crystal & symmetry & case & functional & calculated direct band gap [eV] & experimental value \\
\hline
BeLa2Sb2Te & P-6m2 & at 3 GPa & HSE06@PBE & 1.418 & - \\
monoclinic potassium hexabromostannate & P21/c, #14 & - & r²SCAN & 2.226 & - \\
wurtzite lithium chloride & - & - & GW (G0W0 from PBEsol) & 8.619 & LiCl (Fm-3m): band gap = 9.4 eV \\
trigonal InGa5N6 & P31m, #157 & under biaxial strain of -1% in the (10-10) plane & HSE06@PBE & 2.662 & - \\